Simulation summary

1. PdAl2 (Fm-3m), -1.5% biaxial strain in the (110) plane: r²SCAN volume 16.9 Å³/atom
2. B1 MgTe, +0.5% uniaxial deformation along [001]: GGA-PBEsol volume 25.8 Å³/atom; vs experimental value: unstrained MgTe (P63mc): volume 32.42 Å³/atom (diffraction)
3. Ca4Cu4TeSSe4 (P-1): MACE-MPA-0 (machine-learned potential) volume 23.0 Å³/atom
4. CsHTe (P21/m), at 2 GPa: HSE volume 31.4 Å³/atom
5. rhombohedral ordered Hg0.5Mg0.5Se (R3m): LAK volume 28.9 Å³/atom
6. Mn2Co3Al (Cmmm), -0.5% uniaxial strain along [001]: GGA-PBEsol volume 11.1 Å³/atom
7. monoclinic Pt3PdGe4 (Pm): r²SCAN volume 16.4 Å³/atom
8. monoclinic TaPt2Se3Te3 (Cm), pressure: 8 GPa: rVV10 volume 22.5 Å³/atom
9. monoclinic SrTa2V2O11 (Cm): GGA-PBEsol volume 14.8 Å³/atom
10. trigonal InSnCrF6 (P3): rVV10 volume 16.0 Å³/atom
11. orthorhombic Cu3ClI2 (Imm2): PBEsol+D3(BJ) volume 23.4 Å³/atom
12. monoclinic Cd3Zn3S2Se4 (Pm): PET-MAD-S 1.6 (machine-learned potential) volume 24.5 Å³/atom